Computed values

rVV10 predicts that Ag₂O₇P₂ in C2/m (applied [001]–[010] shear of +2.25%) has a DOS within ~0.4 eV of EF of 0.315 states/eV per atom. rVV10 gives C₃IN in P2₁/m a lowest zone-center optical phonon frequency (negative if imaginary) of 35.78 1/cm. GGA-PBEsol gives rhombohedral AlLaO₃ (uniaxial [0001] strain of +0.8%) a computed band gap Eg of 3.92 eV. When unstrained AlLaO3 (R-3c) is measured, the band gap is 5.6 eV (single crystal, optical measurement). r²SCAN+SOC predicts that BaNiSn₃ in I4mm (biaxial ε∥ = +2%, (001) plane) has a computed band gap Eg of 0.00 eV.